r²SCAN predicts that YAlO3 (space group R3m) (remark: doubtful: it includes the strain energy of another functional's geometry) has a heat of formation of -2.9 eV atom⁻¹. In experiments on YAlO3 (perovskite, Pnma), the formation enthalpy is -1813.4 kJ/mol (298 K).

MACE-MPA-0 (machine-learned potential) predicts that Ni2AuBi (space group Fm-3m) has a heat of formation of 0.1 eV atom⁻¹.

PET-OMat-S (machine-learned potential) gives Ge2Sc2Te5 (space group P-3m1) (0% unlike-species pairs, P-3m1 ordering) (remark: doubtful: it includes the strain energy of another functional's geometry) a heat of formation of -0.6 eV atom⁻¹.

vdW-DF-cx gives ScBi2FeO6 (space group C2/m) a heat of formation of -1.8 eV atom⁻¹.

LDA predicts that WMoTeSe3 (space group P1) (remark: doubtful: it includes the strain energy of another functional's geometry) has a heat of formation of -0.5 eV atom⁻¹.

GGA-PBE predicts that ScCuMn2S4 (space group P4/mmm) has a heat of formation of -0.5 eV atom⁻¹.

PBE+U predicts that CoAl2F9 (space group Cmcm) has a heat of formation of -3.3 eV atom⁻¹.

PET-MAD-S 1.6 (machine-learned potential) predicts that ordered In0.5Ga0.5Te (space group P3m1) (remark: doubtful: it includes the strain energy of another functional's geometry) has a heat of formation of -0.5 eV atom⁻¹.

PET-OMat-S (machine-learned potential) predicts that AgCuAl3 (space group P3m1) has a heat of formation of -0.1 eV atom⁻¹.

PET-OMAD-S (machine-learned potential) predicts that Sn2GeSi (space group R3m) has a heat of formation of 0.1 eV atom⁻¹.

GGA-PBEsol predicts that In2GaAlP4 (space group Pm) has a heat of formation of -0.3 eV atom⁻¹.

PBE+D3(BJ) gives wurtzite InSb a heat of formation of 0.0 eV atom⁻¹. In experiments on InSb (cubic, F-43m), the formation enthalpy is -30.5 kJ/mol (298 K).

PET-OMat-S (machine-learned potential) gives HfTaC2 (space group R-3m) a heat of formation of -0.9 eV atom⁻¹.

LAK gives InAlO3 (space group R3) (remark: doubtful: it includes the strain energy of another functional's geometry) a heat of formation of -2.5 eV atom⁻¹.

PET-OMat-S (machine-learned potential) predicts that Mg2Mn2N (space group P4/mmm) (remark: not the ground state) has a heat of formation of 0.0 eV atom⁻¹.

GGA-PBE predicts that cubic Mg2Si has a heat of formation of -0.2 eV atom⁻¹. As measured, it has a formation enthalpy of -67 kJ/mol.